Li3Ag9Te2 [P21/m]; r²SCAN; average volume per atom 20.3 Å3/atom
Na2BiCu4O8 [Ibam]; r²SCAN; average volume per atom 12.2 Å3/atom
LaMgBePN4 [P31]; r²SCAN; average volume per atom 11.3 Å3/atom
TaNi2Te3 [P21/m]; PBEsol; average volume per atom 22.2 Å3/atom
Zr2FeNiSb2 [I-42d]; r2SCAN+rVV10; average volume per atom 18.6 Å3/atom
RbSc13Ti6S32 [P2/m]; PBEsol; average volume per atom 23.8 Å3/atom
Ag4Sn7Se16 [R-3m]; r2SCAN+rVV10; average volume per atom 25.6 Å3/atom
Co3Ni2Pd [C2/m]; r²SCAN; average volume per atom 11.5 Å3/atom
Mn2FeNiB4 [P-1]; r²SCAN; average volume per atom 8.2 Å3/atom
Ba4Nd2Cu5TaO14 [P4/mmm]; r²SCAN; average volume per atom 14.2 Å3/atom
TiSi2O6 [Ibam]; HSE06; average volume per atom 14.7 Å3/atom
ScW3N6 [C2/m], spin-restricted; r²SCAN; average volume per atom 12.0 Å3/atom
aluminum metaborate [P21/c]; r2SCAN+rVV10; average volume per atom 9.1 Å3/atom
AlZr3Si2Se3 [Pmmn]; r²SCAN; average volume per atom 18.9 Å3/atom
HfZr2C2Te [P63/mmc]; r²SCAN; average volume per atom 16.2 Å3/atom
Na3Fe5O9 [C2/c]; r2SCAN+U; average volume per atom 12.6 Å3/atom [measured: volume 12.59 Å³/atom (diffraction)]